DFT results

PBEsol on HSE06 geometries predicts that a Si dangling bond (backed by one Ge, one O and one Si) (charge -1; at the Si0.5Ge0.5/SiO2 interface at the channel's lower face; nearest its centre are Si at 0.0 Å, O at 1.7 Å and Si at 2.4 Å) in a stack of HfO2/SiO2 on Si0.5Ge0.5(001) strained to Si (remark: atoms' shifts narrowly missed their lab check; one small model of the interface; the alloy is an ordered stand-in) has a defect-induced Si 2p BE shift without final-state effects (mean of 2 atoms 4.0 Å from the defect center) of -0.29 eV, a defect-induced initial-state Ge 2p core-level shift for one atom 4.0 Å from the defect center of -0.30 eV, a defect-induced initial-state O 1s core-level shift for one atom 4.0 Å from the defect center of -0.16 eV, a defect-induced initial-state O 1s core-level shift for one atom 4.1 Å from the defect center of -0.15 eV, a defect-induced initial-state Si 2p core-level shift for one atom 4.1 Å from the defect center of -0.27 eV and a defect-induced initial-state Ge 2p core-level shift for one atom 4.2 Å from the defect center of -0.30 eV.
HSE06 on r2SCAN geometries predicts that a Ga atom (bonded to 4 O; 3.07 Å from the defect) at an O vacancy (charge +2; the missing O was bonded to 3 Ga; nearest metals Ga at 2.2 Å, Ga at 2.6 Å, Ga at 2.9 Å, Ga at 3.1 Å and Ga at 3.1 Å) in amorphous In-Ga mixed oxide with a molar In-to-Ga ratio of 1:5 (remark: such values missed their lab check; a learned potential made the glass) has a ⁷¹Ga C_Q of -19.0 MHz.
Experimentally, Ni3Sn4 (C2/m) has a = 12.214, b = 4.06, c = 5.219 Å (diffraction, on the paper's own axes). PBEsol predicts that Ni3Sn4 (C2/m, No. 12) has a lattice parameter along the a axis of 12.1147 Å, a b-axis lattice constant of 4.0329 Å and a length of lattice vector c of 5.1883 Å.
DD-RSH-CAM gives Ag incorporated on the Zr sublattice in O6Pb2TiZr (R3m, No. 160) a dNN(Ag–O) at q = -2 of 2.09 Å, an off-center displacement of Ag (charge state -2) of 0.12 Å, a dNN(Ag–O) at q = -3 of 2.15 Å and an off-center displacement of Ag (charge state -3) of 0.36 Å.
optB88-vdW//rev-vdW-DF2 predicts that cleavage of SiH2I2* into SiHI2* + H* on a δ-Ni2Si(100) slab (cell axes b < a < c) terminated by Ni and pre-covered by 13.4 Si per nm² (surface cell area 1.05 nm²) (remark: the same calculation in rev-vdW-DF2 missed its lab check on clean surfaces' barriers; the surface itself rearranges; it binds differently on the clean surface) has an ETS(covered) − ETS(clean), both relative to the gas phase of 2.08 eV.
r²SCAN gives the bound P–vacancy pair, with the vacancy on the Ta site, in NTa (P-62m, No. 189) (energetically preferred Ta site, P adjacent to 3 N, includes forming the vacancy, P2 gas as the phosphorus source, removed atom going to pure tantalum) (remark: not checked against measurements) a solution energy E_sol excluding zero-point energy of 3.39 eV and a dissolution energy including zero-point vibrational energy of 3.44 eV.
r2SCAN on HSE06 geometries gives a pair made of Ta incorporated on the Hf sublattice and Y incorporated on the Hf sublattice in ferroelectric orthorhombic HfO2 (charge -1, spin 1/2, about C1 symmetry, nucleus: Hf with 7 O at 2.04 to 2.24 Å, 3.47 Å from the atom with the most spin) (remark: hardly checked against measurements for such a metal; the electron may be partly the host's own; the isotropic part lacks core polarization) an A_iso(¹⁷⁷Hf) of 9.12 MHz and a ¹⁷⁷Hf dipolar HFC A_dip (A∥ = A_iso + 2A_dip) of -0.30 MHz.
optB88-vdW//rev-vdW-DF2 predicts that the reaction Ir(C2H4)2(Cp)* → Ir(C2H4)2* + (Cp)* on Ir(211) precovered with 7.7 NH per nm² (surface cell area 1.82 nm²) (remark: the same calculation in rev-vdW-DF2 missed its lab check on clean surfaces' barriers) has an apparent activation energy relative to the gas-phase reactant of -0.64 eV and an ETS(covered) − ETS(clean), both relative to the gas phase of 4.06 eV.
r2SCAN ΔSCF on HSE06 geometries predicts that a Si atom (bonded to 1 H at 1.51 Å and 3 Si at 2.35 Å; bonded to the added H; 5.0 Å into the Si from the interface) at a Si vacancy with added 3 H (charge -1; 3.3 Å into the Si from the interface) in a stack of SiO2 on Si(001) (model 3) (remark: atoms' shifts narrowly missed their lab check; one small model of the interface; the frozen core made Si's shifts 12% too large in test molecules) has a ΔEB(Si 2p) relative to the same atom in the defect-free system of -0.54 eV.
r²SCAN predicts that a pair made of C incorporated on the P sublattice and O incorporated on the P sublattice in zinc-blende InP (charge 0, Cs symmetry, local vibrational mode: the 5th highest of 6) (remark: the structure may be metastable in r2SCAN) has a harmonic wavenumber shift Δν on substituting ¹⁸O for ¹⁶O at the defect's oxygen site of -19.6 cm^-1.
harmonic transition-state theory on rev-vdW-DF2 gives SiH3Cl(ad) → SiH3(ad) + Cl(ad) on Ni/Si-terminated NiSi(111) precovered with PF3 at 2.6 × 10¹⁴ cm⁻² (surface cell area 1.16 nm²) (remark: this method missed its lab check on clean surfaces' barriers) a 300 °C reverse rate constant per site at unit coverages, log10(k/s⁻¹) of -4.8.
r2SCAN+rVV10 gives the reaction B-N + H2S → B-SH + H-N of one molecule with one B-N bond in amorphous BN with sp² bonding (unreacted host alone, one representative scissile bond (1.46 Å), target B centre bound to 3 N, leaving-group N bound to 3 B at 121° and 129° to the scissile bond) (remark: the glass is a bond-switching model) a partial charge of the attacked boron from Bader analysis of 2.26 e and an atoms-in-molecules (AIM) net charge of the leaving nitrogen of -2.27 e.
HSE06 on r2SCAN+rVV10 geometries predicts that HfO2:(Mg,Ta) in the polar Pca2₁ phase, on 3.12% and 6.25% of cation sites respectively (no applied stress, one quasirandom Hf29Ta2MgO64 supercell, single-domain homogeneous reversal by way of the T phase (P4_2/nmc)) has a theoretical band gap (at the transition state) of 5.6 eV.
r2SCAN on HSE06 geometries gives Zn on Al's site next to Zn on Al's site in alpha-Al2O3 (R-3c) (charge +1, spin 3/2, about C1 symmetry, nucleus: Zn with 6 O at 1.92 to 2.08 Å, part of the defect, 1.99 Å from the atom with the most spin) (remark: the ground state is unsure; the isotropic part lacks core polarization) an a_iso(⁶⁷Zn) of -26.2 MHz and an axial component (A∥ − A_iso)/2 of the ⁶⁷Zn hyperfine tensor of -3.46 MHz.
r²SCAN gives a Ga atom (bonded to 4 O; 3.26 Å from the defect) at interstitial H (charge -1; as a hydroxyl; nearest metals Zn at 2.3 Å, Zn at 2.5 Å, Zn at 2.5 Å, Zn at 2.6 Å and Ga at 2.9 Å) in amorphous In-Ga-Zn oxide (In:Ga:Zn = 1:1:4) (remark: such values missed their lab check; a learned potential made the glass; it may ionize in a larger cell; metals trap two of the electrons, and in HSE06 such forms are almost never as stable as charge +1; includes a lasting rearrangement of the glass) a ⁷¹Ga C_Q of -19.9 MHz and an EFG asymmetry parameter η of 0.60.
r2SCAN+rVV10 gives a 5-atom Pd cluster on the bare, p(2×2)-reconstructed Si(100) surface with buckled dimers (lowest-energy flat-lying configuration) (remark: the flat form isn't level) a d_min(Pd-Pd) in the cluster of 2.64 Å, a nearest-neighbor distance to a surface Si atom of 2.32 Å, a net atomic charge summed over the cluster, Bader method of -2.18 e, a total Hirshfeld spin moment of the cluster of 0.0 Bohr magnetons and a cluster–support adhesion energy, E_adh (gas-phase cluster fixed in the adsorbed geometry as reference, positive for binding) of 16.76 eV.
DD-PBE0 on HSE06 geometries gives Re incorporated on the Sn sublattice in rutile O2Sn (charge +2, spin 1/2, about D2h symmetry, nucleus: O with 3 Sn at 2.05 to 2.10 Å, 3.78 Å from the atom with the most spin, mean of 4 alike) a ¹⁷O isotropic hyperfine coupling constant of -8.24 MHz, a ¹⁷O dipolar hyperfine coupling T (A∥ = a_iso + 2T) of -1.86 MHz, a ¹⁷O quadrupolar coupling constant CQ of 6.85 MHz and a ∫(ρ↑ − ρ↓) dV over the atom's Voronoi cell of 0.011 electrons.
HSE06 on r2SCAN geometries gives an O atom (bonded to 2 In and 2 Zn at 2.03 to 2.21 Å) in amorphous In-Zn oxide (In:Zn = 2:1) (defect-free, quenched sample 4) (remark: such values missed their lab check; a learned potential made the glass) a C_Q(¹⁷O) of 3.59 MHz.
r2SCAN+rVV10 gives the etch step *OH + *OH → *O + H2O(g) (H2O forming from OH and a neighbouring OH; once the site has reacted with 2 HF) on bare (10-10) surface of wurtzite ZnO (1.34 nm² surface cell) (remark: not checked against measurements; a better way to the gas may need less; a higher saddle may lie on the way; includes a rearrangement after desorption; the initial surface may have a lower form) an overall activation energy (maximum energy rise from any state to any later state, desorption included) of 2.17 eV.
r2SCAN+rVV10 predicts that an AbbA BaC-stacked antiparallel heterobilayer of CdCl2 on GaSe (stacking sequence read from the bottom up, capital letters denote anions, lattice-matched by strain) (remark: not checked against measurements) has a vacuum-aligned VBM (upper-side vacuum as zero, at 0.21 of the Γ-to-K path) of -5.980 eV, a projected weight of the highest-energy valence band state on layer 1 from the bottom of 97 %, a projected weight of the highest-energy valence band state on layer 2 from the bottom of 3 %, a vacuum-aligned CBM at the Gamma point (top-side vacuum reference) of -3.765 eV, a projected weight of the lowest-energy conduction band state on layer 1 from the bottom of 55 % and a projected weight of the lowest-energy conduction band state on layer 2 from the bottom of 45 %.
optB86b-vdW on r2SCAN geometries gives diffusion of interstitial Au in NV2 (P-31m, No. 162) (remark: not checked against measurements) an Em in the (001) plane of 2.22 eV, an Em (3D) of 3.07 eV and a solution energy at the highest saddle point, relative to bulk Au of 8.20 eV.
r2SCAN-D4//ωB97X-D3(BJ) predicts that the gas-phase dissociative electron attachment e⁻ + CoCp(CO)(CNMe) → CoCp(CNMe)⁻ + CO (CNMe: methyl isocyanide) (remark: not checked against measurements; the double hybrid and the other functionals disagree) has a 0 K thermochemical limit for the reaction of 1.24 eV.
r2SCAN+rVV10 gives an O atom (bonded to C, and to Ga of the surface) of intact adsorbed CoCp(CO)2 on clean (10-10)-oriented GaN surface (1.01 nm⁻² coverage) an interatomic distance between bonded O and C atoms of 1.26 Å, a bond length between adsorbate O and surface Ga of 2.15 Å and a height along the surface normal, measured from the adsorbate-free slab's topmost heavy atom of 1.5 Å.
r²SCAN gives Pb diffusion in bulk fcc Rh (remark: this method missed its lab check) an Ea (diffusion, incl. any defect formation) of 3.24 eV.